We ran GW (G0W0 from PBEsol) on CsBa2PI2 in P-6m2 (+3.38% shear strain between [0001] and [11-20]) and found that its calculated smallest direct gap is 2.214 eV.
When tetragonal SrFeNO2 in P4/mmm, tetragonal is calculated with DFT (PBEsol), the lattice constant a is 3.934 Å, the lattice constant c is 3.546 Å, the density is 5.732 g/cm³, the mean distance to the nearest neighbour is 2.026 Å, the shortest distance from O to its first shell of neighbours is 1.967 Å and the longest distance from O to its first shell of neighbours is 1.967 Å.
We ran r2SCAN meta-GGA on In2GaAlO6 in Cm (-2% biaxial strain in the (001) plane) and found that its longest distance from In to its first shell of neighbours is 2.352 Å and its strain normal to the (001) plane is 1.809 %.
When orthorhombic LaMoP3 in Ama2, orthorhombic (at p = 2 GPa) is calculated with DFT (PBEsol), the lattice constant a is 4.153 Å, the lattice constant b is 14.31 Å, the lattice constant c is 7.336 Å, the density is 4.995 g/cm³, the mean distance to the nearest neighbour is 2.447 Å and the shortest distance from P to its first shell of neighbours is 2.338 Å.
We ran PET-OMat-S (machine-learned potential) on Zr3Al3C5 in P63/mmc (-3.6% biaxial strain in the (11-20) plane) and found that its volume is 11.7 Å³/atom.
When cubic Li2AuSb in F-43m, cubic is calculated with r2SCAN meta-GGA, the lattice constant a is 6.544 Å, the density is 7.883 g/cm³ and the mean distance to the nearest neighbour is 2.834 Å. When it is measured, a = 6.442 Å (diffraction).
We ran DFT (PBEsol) on a sheet of PtPI (+1% biaxial strain in its plane) (remark: doubtful) and found that its ionization energy is 4.36 eV.
When trigonal InGaAs2 in P3m1, trigonal ((11-20) in-plane biaxial strain of +0.75%) is calculated with PET-OMat-S+D3(BJ) (machine-learned potential) (remark: without LO-TO splitting), the highest zone-center phonon frequency is 238 cm-1.
When orthorhombic CuIn5S4Se4 in Cmm2, orthorhombic (uniaxial strain ∥ [010]: -4.5%, transverse dimensions constant) is calculated with PET-OMat-S+D3(BJ) (machine-learned potential), the energy relative to the unstrained cell is 10.96 meV/atom and the uniaxial stress, positive in tension is -3.231 GPa.
We ran DFT (PBEsol) on trigonal Cd6S5Se in P3m1, trigonal (+1.6% (10-10) biaxial strain, out-of-plane dimension fixed) and found that its mean electron effective mass is 0.10 m_e.
We ran DFT-LDA on monoclinic CrFeCl4 in Cm, monoclinic (+2.4% (001) biaxial strain, out-of-plane dimension fixed) and found that its net magnetic moment is 1.31 μB/atom.
When 2H-SiGe is calculated with r2SCAN meta-GGA, the density is 3.926 g/cm³, the mean distance to the nearest neighbour is 2.396 Å, the lattice constant a is 3.905 Å, the lattice constant c is 6.453 Å and the shortest distance from Si to another atom is 2.396 Å.
When rhombohedral BaMgSeTe in R3m, rhombohedral is calculated with PBE0@PBE, the calculated smallest direct gap is 3.095 eV.
We ran optB88-vdW on orthorhombic ZrWMo2S8 in Pmm2, orthorhombic and found that its volume is 19.4 Å³/atom.
When orthorhombic Nb2CN in Imma, orthorhombic is calculated with LDA (VWN), the density of states within about 0.4 eV of the Fermi level is 0.374 states/eV per atom.
When orthorhombic Au5AgSn2 in Amm2, orthorhombic (at p = 5 GPa) is calculated with DFT (PBEsol), the density of states within about 0.2 eV of the Fermi level is 0.330 states/eV per atom.